Computed values

Sc4HfN5 (C2/m) / r2SCAN / elastic shear modulus 178 GPa / Young's modulus of elasticity 423 GPa
Pd8Fe (I4/mmm, #139) / r2SCAN / elastic shear modulus 65 GPa / Young's modulus of elasticity 175 GPa
TiTa6W5 (P2/m) / r2SCAN / elastic shear modulus 73 GPa / Young's modulus of elasticity 198 GPa
ScBiSe3 (P2_1/m, #11) / r2SCAN / elastic shear modulus 11 GPa / Young's modulus of elasticity 27 GPa
CaY6Te8 (Fm-3m) / r2SCAN+rVV10 / elastic shear modulus 33 GPa / Young's modulus of elasticity 84 GPa
NiIrSi (F-43m) / r2SCAN / elastic shear modulus 87 GPa / Young's modulus of elasticity 233 GPa
α-Mo3Bi2O12 / r2SCAN / elastic shear modulus 29 GPa / Young's modulus of elasticity 73 GPa
Ge15TaTe8Se8 (P1, #1) / r2SCAN / elastic shear modulus 21 GPa / Young's modulus of elasticity 52 GPa
Nb7HfSi8O32 (I-42m, #121) / r2SCAN / elastic shear modulus 92 GPa / Young's modulus of elasticity 241 GPa
spinel Ga2ZnO4 (Fd-3m, #227) / r2SCAN / elastic shear modulus 87 GPa / Young's modulus of elasticity 228 GPa; vs lab value: Young's modulus = 227 GPa (polycrystal)
PtFe5 (Cmmm, #65) / r2SCAN / elastic shear modulus 84 GPa / Young's modulus of elasticity 219 GPa
Tm3P2 (P-3m1) / r2SCAN+rVV10 / elastic shear modulus 44 GPa / Young's modulus of elasticity 110 GPa
CaCd7O8 (P-6m2) / r2SCAN / elastic shear modulus 26 GPa / Young's modulus of elasticity 73 GPa
SnLa2As (Cmcm, #63) / r2SCAN+rVV10 / elastic shear modulus 35 GPa / Young's modulus of elasticity 89 GPa
Sn6Fe6Lu (P6/mmm, #191) / r2SCAN / elastic shear modulus 65 GPa / Young's modulus of elasticity 161 GPa
Cu8PdSc3 (R-3m, #166) / r2SCAN / elastic shear modulus 44 GPa / Young's modulus of elasticity 119 GPa
Al5La (Cmcm, #63) / r2SCAN / elastic shear modulus 31 GPa / Young's modulus of elasticity 81 GPa
W5Mo3 (P4/mmm) / r2SCAN+rVV10 / elastic shear modulus 151 GPa / Young's modulus of elasticity 390 GPa
InCu3O6 (R-3m, #166) / r2SCAN / elastic shear modulus 23 GPa / Young's modulus of elasticity 61 GPa
Mg6Rh (Cmcm) / r2SCAN / elastic shear modulus 26 GPa / Young's modulus of elasticity 67 GPa
C14 Be2Fe / r2SCAN / elastic shear modulus 158 GPa / Young's modulus of elasticity 353 GPa
Fe4NbTi (P-3m1, #164) / PBEsol / elastic shear modulus 103 GPa / Young's modulus of elasticity 267 GPa
Zn3BeSe4 (P-43m) / r2SCAN / elastic shear modulus 35 GPa / Young's modulus of elasticity 89 GPa
Nd3Pd5Sn5 (C2/m) / r2SCAN / elastic shear modulus 36 GPa / Young's modulus of elasticity 96 GPa
YAsS (Pnma, #62) / r2SCAN / elastic shear modulus 60 GPa / Young's modulus of elasticity 146 GPa
GaMg2CuS4 (I-42m, #121) / r2SCAN+rVV10 / elastic shear modulus 26 GPa / Young's modulus of elasticity 70 GPa
Ga8ZrC7 (R-3m, #166) / r2SCAN / elastic shear modulus 115 GPa / Young's modulus of elasticity 277 GPa
Rh2Ni3La (Cmmm, #65) / r2SCAN / elastic shear modulus 68 GPa / Young's modulus of elasticity 180 GPa
Hf3N (R-3c, #167) / r2SCAN+rVV10 / elastic shear modulus 90 GPa / Young's modulus of elasticity 228 GPa
Mn6ZrGe6 (P6/mmm, #191) / r2SCAN / elastic shear modulus 103 GPa / Young's modulus of elasticity 250 GPa
Ti8C7N (Fm-3m, #225) / r2SCAN / elastic shear modulus 206 GPa / Young's modulus of elasticity 492 GPa
Li6MgNi7O16 (P-1) / r2SCAN / elastic shear modulus 65 GPa / Young's modulus of elasticity 165 GPa